Computed values

TiSnO4 in I4_1md by PET-MAD-S 1.6 (machine-learned potential) -> alloy formation enthalpy from the P42/mnm parent compounds TiO2 and SnO2 37.22 meV atom⁻¹
CoCu5 in P4/mmm by PBEsol+DMFT -> largest long-lived d-shell local moment in the paramagnetic state 1.164 μB, maximum equal-time d-shell moment 1.665 μB, quasiparticle mass renormalization 3.064
MgCdHgSe3 in P3m1 by PBEsol -> bulk modulus B 50 GPa
Ca2PtH4 in I4/mmm by HSE06 -> computed VBM–CBM gap 0.45 eV
Rb2K3LiO2Te in Pmm2 by SevenNet-0 (machine-learned potential) -> V/N 30.6 Å^3/atom
TiCoGe in P-62m by WC (remark: doubtful: the average over energy may be far from the value at the Fermi level itself, and can even change the other way) -> N(E) within ~0.2 eV of EF 0.812 states/eV per atom
MnSe in I-4m2 by LDA+U -> V/N 24.5 Å^3/atom; vs measured: MnSe (P63mc): volume = 24.70 Å³/atom (diffraction)
Pd2Te2IBr3 in Pm by rVV10 -> E_f -0.54 eV atom⁻¹
TaCo2B4 in Immm by r2SCAN -> N(E) within ~0.2 eV of EF 0.252 states/eV per atom
HfWCu4 in F-43m, on the lattice of HfWZn4 by PBEsol -> magnetic moment per atom 0.23 μ_B/atom
CaCdSn in P63mc, on the lattice of SrCdSn by WC -> frequency of the lowest Γ-point optical mode (negative values denote imaginary frequencies) 64.46 cm^-1
SrLaPd2P2 in P-3m1 by PBEsol -> E_f -1.21 eV atom⁻¹
Li2MoOF5 in Cm by PBEsol -> bulk modulus B 57 GPa
1T-PtS2, -3% biaxial strain in the (10-10) plane by LDA -> V/N 16.0 Å^3/atom; vs measured: unstrained PtS2 (P-3m1): volume = 18.26 Å³/atom (diffraction)
ScPdAg4 in F-43m by HSE06 -> computed VBM–CBM gap 0.00 eV
CsRbLi2Zn2O4 in C222, -2% uniaxial strain along [001] by PBEsol -> static dielectric constant 14.5
Cs2NaRhF6 in Fm-3m by r2SCAN -> static dielectric constant 6.0
BaNiSnSb in Cmcm by r2SCAN -> V/N 26.4 Å^3/atom
GaSc4N5 in Imm2 by r2SCAN -> ρ_calc 3.841 g cm⁻³, mean nearest-neighbour distance 2.051 Å, lattice parameter a 3.390 Å, b-axis length 17.03 Å, unit cell dimension c 4.787 Å, avg. NN distance at the Sc site (4 neighbors) 2.099 Å
SrAuGe in P-6m2 by r2SCAN (remark: doubtful: differences from other cells or methods may come from unequal k-meshes, smearings or other settings; without LO-TO splitting) -> highest optical phonon frequency at Γ 171 cm^-1
Ta10VCr in C2/m by PBEsol -> V/N 16.8 Å^3/atom
Ni2AuSi in P4/mmm by HISS -> frequency of the lowest Γ-point optical mode (negative values denote imaginary frequencies) -34.46 cm^-1
La3GaO in Pm-3m, on the lattice of La3AlO by LDA -> computed VBM–CBM gap 0.00 eV
K4Ca2Cd2Bi3Sb in Fmm2 by PET-MAD-S 1.6 (machine-learned potential) -> V/N 36.0 Å^3/atom
RuPt in P4/mmm by PBEsol (remark: doubtful) -> alloy formation energy referenced to the Fm-3m phases of platinum and ruthenium 13.32 meV atom⁻¹
Ga2PSb in R3m by MACE-MPA-0+D3(BJ) (machine-learned potential) (remark: without LO-TO splitting) -> highest optical phonon frequency at Γ 366 cm^-1
CeCuGe in P6_3/mmc, +1.6% biaxial strain in the (0001) plane by r2SCAN (remark: doubtful: the run may have ended in a false, metastable or unconverged electronic or spin state) -> N(E) within ~0.2 eV of EF 1.107 states/eV per atom, spin polarization P close to the Fermi level 90.96 %, maximum local spin moment 0.907 μB, strain energy Es 46.49 meV atom⁻¹, mean in-plane stress σ∥ (positive = tensile) 3.337 GPa; vs measured: unstrained CeCuGe (P63/mmc): ordered moment = 1.11 μB (for Ce, 1.5 K, neutron powder diffraction)
Fe3TiSi2 in P-3m1 by PBEsol -> E_f -0.76 eV atom⁻¹
CuTaO3 in C2/m by RS-DDH -> computed VBM–CBM gap 3.44 eV; vs measured: CuTaO3 (R-3c): band gap = 2.23 eV (powder, diffuse reflectance)
MgAl2Se4 in R-3m, on the lattice of MgAl2S4 by HSE06+D3(BJ) -> computed lowest direct band-gap energy E_dir 2.714 eV
BaOCl in C2/m by MACE-MPA-0+D3(BJ) (machine-learned potential) -> E_f -2.41 eV atom⁻¹
ZrAg5 in Cmmm by HSE06 -> E_f 0.09 eV atom⁻¹